Simulation summary

Compound & Space group & Case & Theory & V/N [Å3/atom] & observed \\
\hline
Pb₂SiGe₂ & R3m, rhombohedral & - & r²SCAN & 28.4 & - \\
ZnCaSrP₂ & Cmc2₁, orthorhombic & biaxially strained by -2% in the (001) plane & GGA-PBEsol & 22.2 & - \\
Ga₂In₄P₅As & P3m1, trigonal & - & SevenNet-0+D3(BJ) (machine-learned potential) & 24.1 & - \\
VHf₄C₂N₃ & I4mm, tetragonal & - & SevenNet-l3i5 (machine-learned potential) & 11.7 & - \\
Zr₄AgC₂Bi & P6̄m2, hexagonal & - & LDA & 17.0 & - \\
Na4GaCl5 & C2/m & - & LDA & 21.6 & - \\
HfFeRhIn & P42/mmc & - & MACE-MPA-0 (machine-learned potential) & 16.3 & - \\
copper(II) titanate (CuTiO₃) & Pnma, orthorhombic & - & r²SCAN & 10.0 & - \\
CoNiSi4 & Pmmn & +3% biaxial strain in the (100) plane & r²SCAN & 13.1 & - \\
Al₂CuPtTi₂ & P6̄m2, hexagonal & - & r²SCAN & 14.9 & - \\
cobalt monogermanide (CoGe) & P6₃/mmc, hexagonal & initial structure: wurtzite & GGA-PBEsol & 15.8 & - \\
AuCsO & I4/mmm, tetragonal & - & BEEF-vdW & 29.1 & volume 26.54 Å³/atom (diffraction) \\